First-principles data

rhombohedral GeBiSbTe4 [#160], free-standing 2D crystal, 2-layer / r2SCAN+rVV10 / calculated lowest direct bandgap 0.605 eV [experiment: bulk GeBiSbTe4 (trigonal, R-3m): band gap = 0.2 eV]
trigonal PbSbAsO6 (11-20) [#149], slab thickness = 7.8 Å / HSE06@PBE / calculated lowest direct bandgap 4.046 eV
wurtzite SiGe (10-10) [#186], hydrogen-terminated film, 3.4 Å thick / PBE0@PBE / calculated lowest direct bandgap 2.966 eV
tetragonal CdMgSe2 (110) [#122], slab thickness = 10.6 Å / GGA-PBEsol / calculated lowest direct bandgap 1.925 eV
monoclinic PtSnS4 [#10] / LDA / calculated lowest direct bandgap 0.975 eV
rhombohedral SnPbSTe [#160] / HSE06 / calculated lowest direct bandgap 0.318 eV
rock-salt SrTe [Fm-3m], (110) surface, 14.0 Å film / HSE06@PBE / calculated lowest direct bandgap 2.355 eV [experiment: bulk SrTe (Fm-3m): smallest direct gap = 3.6 eV (optical spectroscopy)]
ScAlN2 [C2/m] / PW91 / calculated lowest direct bandgap 1.716 eV
hexagonal Zn2SSe (10-10) [#186], slab thickness = 6.8 Å / HSE06@PBE / calculated lowest direct bandgap 2.757 eV
SnOS [P213], (001) surface, 11.5 Å film / HSE06@PBE / calculated lowest direct bandgap 2.051 eV
HfZrS4 [C2/m] / HSE06@PBE / calculated lowest direct bandgap 1.912 eV
orthorhombic Pb5SSe4 [#71] / GGA-PBE / calculated lowest direct bandgap 0.444 eV
rhombohedral Sb2S3 [#166], free-standing 2D crystal, 2-layer / HSE06@PBE / calculated lowest direct bandgap 0.861 eV [experiment: bulk Sb2S3 (Pnma): smallest direct gap = 1.72 eV (single crystal, optical absorption)]
rhombohedral AsSbI6 [#146], free-standing 2D crystal, 2-layer / HSE06@PBE / calculated lowest direct bandgap 2.671 eV
monoclinic Mo2S3Se [#11], free-standing 2D crystal, 2-layer / rev-vdW-DF2 / calculated lowest direct bandgap 1.579 eV
orthorhombic SnSiO4 (010) [#65], slab thickness = 12.9 Å / GGA-PBE / calculated lowest direct bandgap 1.638 eV
beta-Ga2Se3 (010), slab thickness = 18.0 Å / HSE06@PBE / calculated lowest direct bandgap 2.015 eV [experiment: bulk Ga2Se3 (β, Cc): band gap = 1.98 eV (300 K, electrical)]
rhombohedral In2S3 (0001) [#167], slab thickness = 11.7 Å / PBE0@PBE / calculated lowest direct bandgap 2.389 eV [experiment: bulk In2S3 (β, I41/amd): smallest direct gap = 2.03 eV (300 K, optical)]
chalcopyrite-type ZnGeP2 / GLLB-SC / calculated lowest direct bandgap 2.167 eV [experiment: smallest direct gap = 2.34 eV (chalcopyrite, 298 K, at Gamma)]
HgCdTe2, (11-20)-oriented slab, approximately 7 Å thick, {110} in cubic notation, with selenium replacing the outermost tellurium / GGA-PBE / calculated lowest direct bandgap 0.765 eV
In3PAs2 [I-4m2], (100) surface, 6.4 Å film / HSE06 / calculated lowest direct bandgap 1.591 eV [experiment: bulk In3PAs2 (alloy, F-43m): band gap = 0.7 eV (0 K, transmission edge and photoluminescence)]
hexagonal GeO2 (0001), slab thickness = 5.8 Å / PBE0@PBE / calculated lowest direct bandgap 4.564 eV [experiment: bulk GeO2 (hexagonal, quartz type, P3121): band gap = 6.6 eV]
PbBr2 [P63mc], sheet, 1 layer / HSE03 / calculated lowest direct bandgap 3.875 eV [experiment: bulk PbBr2 (Pnma): band gap = 4.1 eV (8 K, two-photon excitation spectroscopy)]
wurtzite AlN (10-10) [#186], slab thickness = 8.1 Å / GGA-PBE / calculated lowest direct bandgap 2.678 eV [experiment: bulk AlN (hexagonal, P63mc): band gap = 6.0 eV]
MgZn3S2Se2 [P3m1] / HSE06 / calculated lowest direct bandgap 2.549 eV
trigonal BeCl2 [#164], free-standing 2D crystal, 3-layer / rSCAN / calculated lowest direct bandgap 6.864 eV
monoclinic LaBO3 (010), slab thickness = 7.7 Å / r²SCAN / calculated lowest direct bandgap 4.180 eV
Al5GaN6 [P31m] / HSE06 / calculated lowest direct bandgap 5.191 eV
rhombohedral Sb2SeTe2 [#166], free-standing 2D crystal, 1L / HSE06 / calculated lowest direct bandgap 1.174 eV [experiment: bulk Sb2SeTe2 (alloy, R-3m): band gap = 0.24 eV (300 K, infrared transmission)]
YSc2N3 [Immm], (010) surface, 9.4 Å film / GGA-PBEsol (remark: doubtful: the gap is so narrow that the bands may be crossed or inverted) / calculated lowest direct bandgap 0.074 eV
monoclinic V2MgO6 (010) [#12], slab thickness = 6.9 Å / GGA-PBEsol / calculated lowest direct bandgap 2.760 eV
hexagonal GaSe [#187], free-standing 2D crystal, 1L / optB86b-vdW / calculated lowest direct bandgap 2.094 eV [experiment: bulk GaSe (2H epsilon layered hexagonal, P-6m2): smallest direct gap = 2.02 eV (300 K, optical absorption)]